First-principles data

rock-salt potassium hydride was studied in PBE, where its volume equals 23.1 Å³/atom. In experiments on it, the volume is 23.15 Å³/atom (diffraction).